{"compound": "AgZr₂", "space_group": "#139", "method": "PBE", "volume [Å³ per atom]": 21.5, "expt.": "volume 21.08 Å³/atom (diffraction)"}